First-principles data

At the r2SCAN+D3(BJ)-ATM level, KO3Br (R3m) shows a V/N of 16.5 Å3/atom. In the lab, it shows a volume of 16.95 Å³/atom (diffraction). At the DFT-LDA level, cubic KBH4 (F-43m) shows a V/N of 10.5 Å3/atom. Experiment gives KBH4 (P42/nmc) a volume of 12.01 Å³/atom (diffraction). According to HSE06@PBE, the (010) surface of MgBe3O4 (Cm) (4.3 Å film) has an E_vac − E_VBM of 7.14 eV. According to DFT (PBEsol), a neutral Hf vacancy in Hf4Co7Ge6 (Im-3m) (34-atom cell) has a mean outward NN displacement Δr around the defect of -0.070 Å and a maximum host-atom displacement Δr_max of 0.160 Å. According to DFT (PBE), the (0001) surface of ilmenite CdSnO3 (R-3) (4.9 Å film) has a computed band gap of 2.16 eV. When bulk CdSnO3 (ilmenite, R-3) is measured, the band gap is 3.07 eV. At the DFT (PBEsol) level, the (100) facet of sodium copper selenide NaCuSe (P4/nmm) (film 10.1 angstroms in thickness) shows an E_vac − E_VBM of 3.53 eV. According to PBE+SOC, a sheet of In3AlGa2Se4Te2 (remark: doubtful) has an EA of 3.66 eV. According to DFT (r2SCAN), a neutral Ag-site vacancy (8-fold site) in beta-Ag2Te (P2_1/c) (supercell of 24 atoms) has an electronic density of states near the Fermi level (within about 0.4 eV) of 0.298 states/eV per atom.